Formula  Symmetry  System  experiment  Method  Remark  Highest Γ-point phonon frequency [cm^-1]
CaZnCl4  -  sheet  -  PBEsol  without LO-TO splitting  302
RbYTe2  No. 194  -  -  MACE-MPA-0 (machine-learned potential)  without LO-TO splitting  185
SnSiO4  No. 5  -  -  SevenNet-0 (machine-learned potential)  without LO-TO splitting  1130
GaS  No. 187  -  GaS (β, P63/mmc): highest zone-centre phonon 360.6 cm⁻¹ (single crystal, 298 K, A1g, highest Raman-active mode, Raman scattering)  PBE+D3(BJ)  without LO-TO splitting  360
Hf2TiC2N  No. 156  -  -  PET-MAD-S 1.6 (machine-learned potential)  without LO-TO splitting  667
Sn3SeTe2  No. 164  -  -  PBEsol  without LO-TO splitting  142
SnSi2Ge3  No. 44  -0.5% uniaxial deformation along [001]  -  PBEsol  without LO-TO splitting  401
Cu3Sn  No. 194  +3% strain along [1-100], no Poisson relaxation  -  MACE-MPA-0 (machine-learned potential)  without LO-TO splitting  181
Al2AsSb  No. 115  -  -  PBEsol  without LO-TO splitting  356
LaAu  No. 63  pressurized to 0.5 GPa  -  SevenNet-l3i5 (machine-learned potential)  without LO-TO splitting  104
CdBeSeTe  Pmm2  -  -  PBE  without LO-TO splitting  450
alpha′-CoFe  -  -  -  PET-OMat-S (machine-learned potential)  without LO-TO splitting  240
GeBi2S2Te2  -  freestanding sheet, uniaxial strain εyy = +3.2%, y in-plane and ⊥ shortest lattice vector  -  PET-OMat-S (machine-learned potential)  without LO-TO splitting  214
ZrHf2O6  No. 21  in the unit cell of GeHf2O6  -  MACE-MPA-0 (machine-learned potential)  without LO-TO splitting  992
Ga2PSb  P3m1  on the lattice of In2PSb  -  PBE  without LO-TO splitting  249
Ge2SiC  Pmm2  -  -  WC  without LO-TO splitting  761
WMoSe6  No. 99  -  -  PET-OMAD-S (machine-learned potential)  without LO-TO splitting  356
Ba2TiNbO6  No. 225  -  -  SevenNet-l3i5 (machine-learned potential)  without LO-TO splitting  620
Ca4AsNbS8  No. 12  -  -  PBE  without LO-TO splitting  347
cubic SrSnO3  -  -  -  PBE  without LO-TO splitting  626
defect chalcopyrite ZnIn2Te4  -  -  highest zone-centre phonon 171 cm⁻¹ (far-infrared reflectivity)  PBEsol  without LO-TO splitting  184
BN  -  freestanding sheet  -  r²SCAN  without LO-TO splitting  1362
HgZnS2  P3m1  -  -  Stillinger-Weber (force field)  without LO-TO splitting  449
SrFCl  No. 194  -  -  SevenNet-l3i5 (machine-learned potential)  without LO-TO splitting  288
GaB3As3Sb  Pmm2  -  -  MACE-MPA-0 (machine-learned potential)  without LO-TO splitting  469
PbFI  -  freestanding sheet, in-plane εxx = εyy = -1.5%  -  SevenNet-l3i5 (machine-learned potential)  without LO-TO splitting  258
WTe2  -  freestanding sheet  -  PBE  without LO-TO splitting  230
WO3  No. 113  +1.5% strain along [110], no Poisson relaxation  -  MACE-MPA-0 (machine-learned potential)  without LO-TO splitting  960
AuAgCu2  No. 123  -  -  PET-OMAD-S (machine-learned potential)  without LO-TO splitting  207
MoAg  No. 65  +2% uniaxial deformation along [001]  -  PET-OMAD-S (machine-learned potential)  without LO-TO splitting  202
GdHgAl  No. 194  -  -  MACE-MPA-0 (machine-learned potential)  without LO-TO splitting  264
SrPtSb  No. 187  (0001) biaxial strain, ε = -0.75%  -  PBEsol  without LO-TO splitting  200